crystal	symmetry	case	measured	functional	remark	volume per atom [Å3/atom]
RbCrSe2	R-3m	spin-parallel state	-	r2SCAN	-	25
Co2PtCu4	P1	-	-	PBEsol	-	12
K2ZnCdAs2	P-4m2	-	-	PBEsol	-	25
K3NaAg2SbBi	Imm2	-	-	PET-OMat-S (machine-learned potential)	-	34
NbWMoTe6	P3m1	-	-	r2SCAN+rVV10	-	26
ReNi7	Fm-3m	-	-	SevenNet-0 (machine-learned potential)	-	11
MoCo4Pt	F-43m	-	-	TM	doubtful	12
MnFeCo3Ni3	Cccm	(001) plane strained biaxially by +2%	-	r2SCAN	-	11
Cd2Pb2SSe2Te	Amm2	-	-	vdW-DF-C09	-	32
C2H12B2N2	P21/c	external pressure of 2 GPa	C2H12B2N2 (P21/c) at ambient pressure: volume = 7.55 Å³/atom (100 K, diffraction)	LDA	-	6
Ba2SnPbO6	P4/mmm	-	-	HSE06	-	15
Pd2Si5GeP4	P1	-	-	HSE06	-	17
V3Ni	Pm-3n	-	-	PBEsol	-	12
fcc copper	-	-	volume = 11.83 Å³/atom (diffraction)	HSE03	-	12
K4CdAsP	R3m	-	-	PBEsol	-	36
La4Pd3Rh	P-1	P1 order with 25% unlike pairs	-	r2SCAN	-	25